First-principles data

Formula, Symmetry, System, Theory, Remark, Result, measured
La3 Ru1 Sn1, "Pm-3m, #221", at a pressure of 4 GPa, r2SCAN, -, a 5.321 angstrom; density 7.015 g/cm3; mean nearest-neighbor separation 2.881 angstrom; shortest Ru nearest-neighbour distance 2.661 angstrom; first-shell Ru bond distance (max.) 2.661 angstrom; relative volume variation -5.993 %, -
Co1 Pt3, "P4/mmm, #123", -, PBEsol, -, elastic tensor component C12 147.6 GPa; elastic tensor component C13 209.3 GPa; elastic tensor component C33 360.1 GPa; elastic tensor component C44 113.8 GPa; highest spin magnetic moment among all atomic sites 1.945 Bohr magnetons; orbital magnetic moment of the most magnetic element 0.066 Bohr magnetons, "Co1 Pt3 (L1_2 ordered, Pm-3m): ordered moment = 1.64 μB (for Co, bulk, chemically ordered, polarized neutron scattering)"
C1 Cu1 N1 S1, "P63mc, #186", "+1.12% shear, axes [0001] and [11-20]", PBEsol+D3(BJ), -, harmonic mean of the directional hole effective masses 0.821 m0, -
Mg1 O6 Sr2 U1, "Fm-3m, #225", -, PBEsol, -, harmonic mean of the directional hole effective masses 2.930 m0; G_VRH 58.52 GPa; Young's modulus (Voigt–Reuss–Hill average) 151.0 GPa; elastic tensor component C11 206.6 GPa; elastic tensor component C12 76.95 GPa, -
Ag1 Au1 Ni1 Pd3, "P-6m2, #187", -, PET-OMat-S (machine-learned potential), -, lowest zone-centre optic mode frequency (negative when imaginary) -61.91 cm-1, -
SrZrSe3, Pnma, -1% uniaxial strain along [001], HSE12s, -, calculated direct band gap 0.894 eV, -
Al1 Cu2 O4 V1, "P-3m1, #164", -, LDA, doubtful: it includes the strain energy of another functional's geometry, ΔEf -2.13 eV atom⁻¹, -
CaPbTl2Se2Br2, R3m, -, optB88-vdW, -, calculated direct band gap 1.462 eV, -
Nb1 Se1, "P4/nmm, #129", -, vdW-DF3-opt2, -, volume per atom 18.3 Å^3/atom, -
Ga1 Mg1 Pd1, "I4mm, #107", -, WC, -, calculated Eg 0.00 eV, -
Co1 Mn1 Pt1 V1, "Pmmm, #47", -, PBEsol+SOC, doubtful, net spin moment 0.32 μ_B/atom, -
Nb8Tl, I4/mmm, -, LDA, -, calculated Eg 0.00 eV, -
InGa2BP4, P-42m, -, PBEsol, -, volume per atom 18.8 Å^3/atom, -
TiFe4Zn, F-43m, -, PBEsol, doubtful, a 6.586 angstrom; density 7.826 g/cm3; mean nearest-neighbor separation 2.452 angstrom; shortest Fe nearest-neighbour distance 2.313 angstrom; first-shell Fe bond distance (max.) 2.344 angstrom, -
Bi2 Cd1 S4, "R-3m, #166", -, LDA, -, lowest zone-centre optic mode frequency (negative when imaginary) 42.69 cm-1, -
Fe1 In5, "I4/mcm, #140", -, HSE12, -, net spin moment 0.49 μ_B/atom, -
Al3 Mo1 Ru4, "Cmmm, #65", ordered Cmmm structure with 42% unlike-atom pairs, SCAN+rVV10, -, electronic density of states near the Fermi level (within about 0.4 eV) 0.317 states/eV per atom, -
ordered Cd0.25Hg0.75S0.625Te0.375, "P3m1, #156", -, r2SCAN, -, volume per atom 29.4 Å^3/atom, -
AgCNS, C2/c, +4.5% shear strain between [100] and [010], r2SCAN, -, harmonic mean of the directional hole effective masses 1.380 m0; ΔE vs. the undeformed cell 1.687 meV atom⁻¹; σ_shear 0.676 GPa, -
Ge7Si4C3, R3m, -, PET-OMat-S (machine-learned potential), -, ΔEf 0.40 eV atom⁻¹, -
ordered In0.5Al0.5Bi, "Cm, #8", -, MACE-MPA-0 (machine-learned potential), -, volume per atom 36.2 Å^3/atom, -
In1 S2 Sc4 Se1, "P2/m, #10", -, vdW-DF2, -, electronic density of states near the Fermi level (within about 0.2 eV) 0.573 states/eV per atom, -
Ge1 S3 Sr2, "C2/c, #15", -, r2SCAN, -, calculated Eg 2.69 eV, -
scheelite LuVO4, -, -, PBEsol, -, energy at which optical absorption first reaches 10 per micrometre 3.083 eV; reflectivity R(λ = 589 nm) 19.43 %; optical constant n at 589 nm 2.576; optical constant k at λ = 589 nm 0.000; optical constant n at 193 nm 2.172, -
thiourea (CH4N2S) phase VI, -, at a pressure of 3 GPa, r2SCAN+D3(BJ), -, first-shell S bond distance (max.) 1.706 angstrom; relative volume variation -13.28 %, -
Al1 Co1 Mn1 Rh1, "P-43m, #215", -, r2SCAN, -, calculated Eg 0.00 eV, -
In1 Sc2 Se1, "R-3m, #166", -, PBEsol, -, electronic density of states near the Fermi level (within about 0.2 eV) 0.548 states/eV per atom; average vF 3.863 10⁵ m/s; G_VRH 38.37 GPa; Young's modulus (Voigt–Reuss–Hill average) 98.50 GPa; elastic tensor component C11 124.4 GPa; elastic tensor component C12 36.11 GPa, -
In3 S1, "Imm2, #44", -, PET-OMAD-S (machine-learned potential), -, volume per atom 25.1 Å^3/atom, -
C14H16Cu2N8S4, "P-1, #2", at a pressure of 0.5 GPa, HSE06+D3(BJ), -, volume per atom 10.4 Å^3/atom, "C14H16Cu2N8S4 (P-1) at ambient pressure: volume = 11.05 Å³/atom (100 K, diffraction)"
Mn3 Ni1 Si4 Y2, "P-4m2, #115", -, HSE06, -, net spin moment 1.18 μ_B/atom, -
Nb1 Si4 Ti1, "C2/m, #12", under biaxial strain of -1.5% in the (001) plane, MACE-MPA-0 (machine-learned potential), -, volume per atom 14.4 Å^3/atom, -
Mg3Al2O6, R3m, -, HSE06, -, elastic tensor component C13 99.23 GPa; elastic tensor component C33 298.2 GPa; elastic tensor component C44 58.36 GPa; Hill-averaged Poisson ratio 0.342; polycrystalline longitudinal sound velocity 8.769 km s⁻¹; transverse sound velocity vt of the polycrystalline aggregate 4.300 km s⁻¹, -